Q: What does HSE06 give for a (10-10)-oriented film of SrLaIn (about 10 Å thick)?
A: The work function is 3.30 eV.

Task: estimate the PBEsol result for the (110) surface plane of WCr (Pm-3m, no. 221) (10.6 Å film).
Answer: work function 4.87 eV

Q: What does LDA give for the (100) surface plane of Zr6MoAg (C2/m, no. 12) (7.0 Å film)?
A: The work function is 4.19 eV.

Q: What does r²SCAN give for the (001) surface plane of La3Zn2 (I4/mmm, no. 139) (9.5 Å film)?
A: The work function is 2.78 eV.

Task: estimate the r2SCAN+SOC result for the (110) surface plane of SrCa2Au (P4mm, no. 99) (5.3 Å film).
Answer: work function 2.61 eV

Q: What does r²SCAN give for a two-dimensional crystal of Zr2TiMoSe8 (C2/m, no. 12) (1 layer)?
A: The work function is 5.38 eV.

Task: estimate the HISS result for a (001)-oriented film of CmAs (about 12 Å thick) (remark: doubtful).
Answer: work function 3.99 eV

Task: estimate the r2SCAN+SOC result for the (100) surface of MoPt4 (I4/m) (6.2 Å film).
Answer: work function 5.27 eV

Q: What does r²SCAN give for the (11-20) surface plane of LaPtPdIn (P-6m2, no. 187) (6.9 Å film)?
A: The work function is 3.48 eV.

Task: estimate the LDA result for the (11-20) surface plane of CoPtNiAl (R3m, no. 160) (8.1 Å film).
Answer: work function 4.92 eV

Q: What does r²SCAN give for the (10-10) surface plane of ZrNiGe (P63mc, no. 186) (14.1 Å film)?
A: The work function is 4.80 eV.

Q: What does HSE06 give for the (100) surface plane of IrCuZnGa (I-4m2, no. 119) (3.8 Å film) (remark: doubtful)?
A: The work function is 4.21 eV.

Task: estimate the r²SCAN result for the (110) surface plane of Ru4RhPt3 (P4mm, no. 99) (9.5 Å film).
Answer: work function 5.18 eV

Task: estimate the PBEsol result for the (110) surface plane of Hf2Pt2InSb (I-42d, no. 122) (8.9 Å film).
Answer: work function 4.27 eV

Q: What does r²SCAN give for the (010) surface plane of BaSrGe2 (Pmc21, no. 26) (6.3 Å film)?
A: The work function is 2.17 eV.

Task: estimate the HSE06 result for the (010) surface of ScZr5N6 (C2/m) (14.5 Å film).
Answer: work function 2.35 eV

Task: estimate the optB88-vdW result for the (10-10) surface plane of TaWGe (P-62m, no. 189) (12.2 Å film).
Answer: work function 4.75 eV

Q: What does r²SCAN give for the (11-20) surface of PtAgCu2 (R-3m) (6.8 Å film)?
A: The work function is 4.44 eV.

Q: What does r²SCAN give for the (100) surface of LaPt2B2C (I4/mmm) (9.6 Å film)?
A: The work function is 4.16 eV.

Task: estimate the HSE06 result for a (001)-oriented film of SrMg2Ag (about 13 Å thick).
Answer: work function 3.27 eV

Q: What does r²SCAN give for the (10-10) surface of LaAg3In2 (P63/mmc) (8.3 Å film)?
A: The work function is 4.07 eV.

Task: estimate the SOGGA result for a (001)-oriented film of TiNiCu2 (about 10 Å thick ({001} on the underlying tetragonal axes), with Co for the outermost Cu).
Answer: work function 4.34 eV

Task: estimate the r²SCAN result for the (010) surface plane of orthorhombic Ti3Sn (15.6 Å film).
Answer: work function 4.01 eV

Task: estimate the LDA result for the (010) surface plane of Ba4SrAu (P21/m, no. 11) (12.5 Å film).
Answer: work function 0.88 eV

Task: estimate the r2SCAN+rVV10 result for the (110) surface plane of VNi2Zn (P4/mmm, no. 123) (7.2 Å film).
Answer: work function 4.67 eV

Q: What does PBEsol give for the (110) surface plane of Co3CuAl4 (P4/mmm, no. 123) (8.0 Å film)?
A: The work function is 4.90 eV.

Q: What does r²SCAN give for the (100) surface of CoPtNi2 (I-4m2) (7.2 Å film)?
A: The work function is 4.89 eV.

Task: estimate the PBEsol result for the (110) surface plane of ZrRh5In4 (P4/mmm, no. 123) (9.2 Å film).
Answer: work function 4.62 eV

Task: estimate the vdW-DF-cx result for the (010) surface plane of ScPt2Si (Cmcm, no. 63) (14.6 Å film).
Answer: work function 3.22 eV

Q: What does rev-vdW-DF2 give for the (110) surface plane of MnP-type palladium monosilicide (4.4 Å film)?
A: The work function is 4.87 eV.

Q: What does r²SCAN give for the (11-20) surface plane of Fe2Co2Ni (R3m, no. 160) (7.4 Å film)?
A: The work function is 4.17 eV.

Task: estimate the PBEsol result for the (100) surface plane of PtSn4 (P4/nbm, no. 125) (9.7 Å film).
Answer: work function 4.28 eV
In experiments on PtSn4 (orthorhombic PtSn4, Ccce), the work function is 4.7 eV (film, (010) face, photoemission secondary electron cut-off).